Calculated properties

Compound & Space group & experiment & Method & Result \\
\hline
hexagonal-diamond germanium & No. 194 & Ge (P63/mmc): a = 3.986, c = 6.577 Å (nanostructure, synchrotron X-ray diffraction); Ge (fcc, Fd-3m): density 5.32 g/cm³ (293 K) & DFT-PBEsol & crystal density 5.257 g cm⁻³; mean nearest-neighbor separation 2.457 Å; length of lattice vector a 4.006 Å; lattice parameter c 6.604 Å; mean distance between the germanium site and the 4 closest atoms 2.461 Å \\
ordered Cd$_{0.5}$Zn$_{0.5}$Br$_2$ & No. 10 & - & DFT-PBE & average electron effective mass 0.26 m_0 \\